{"compound": "monoclinic VSbO5", "space_group": "C2/c", "method": "DFT-HSE06", "theoretical least direct gap [eV]": 3.49, "theoretical band gap with spin-orbit coupling [eV]": 3.49, "theoretical least direct gap with spin-orbit coupling [eV]": 3.49}
{"compound": "orthorhombic CoMnCrO4", "space_group": "Imma", "method": "DFT-HSE06", "theoretical least direct gap [eV]": 3.00}
{"compound": "YBiIrO6", "space_group": "P-31c", "method": "DFT-HSE06", "theoretical least direct gap [eV]": 1.05}
{"compound": "NaSnP", "space_group": "P63mc", "observed": "optical gap = 0.95 eV (from a Tauc plot for an indirect gap, at an unstated temperature, by diffuse reflectance)", "method": "r²SCAN+rVV10", "theoretical least direct gap [eV]": 1.61, "theoretical band gap with spin-orbit coupling [eV]": 0.81}
{"compound": "monoclinic PbOs(PO4)2", "space_group": "C2/m", "method": "DFT-HSE06", "theoretical least direct gap [eV]": 2.06}
{"compound": "triclinic C12H20Cl2N2OPt", "space_group": "P-1", "method": "DFT-HSE06", "theoretical least direct gap [eV]": 4.20, "theoretical band gap with spin-orbit coupling [eV]": 4.15, "theoretical least direct gap with spin-orbit coupling [eV]": 4.16}
{"compound": "tetragonal CuZnNiF6", "space_group": "P42nm", "method": "DFT-HSE06", "theoretical least direct gap [eV]": 4.19}
{"compound": "monoclinic Co3(P2O7)2", "space_group": "P21/c", "method": "DFT-HSE06", "theoretical least direct gap [eV]": 0.33}
{"compound": "Cs2PaAt6", "space_group": "Fm-3m", "method": "DFT-HSE06", "theoretical least direct gap [eV]": 3.18}
{"compound": "CsAlVO(PO4)2·H2O", "space_group": "P21/c", "method": "DFT-HSE06", "theoretical least direct gap [eV]": 4.36}
{"compound": "VSI", "space_group": "P21/m", "method": "DFT-HSE06", "theoretical least direct gap [eV]": 0.74}
{"compound": "trigonal AgIrTeO6", "space_group": "P-31c", "method": "DFT-HSE06", "theoretical least direct gap [eV]": 0.96}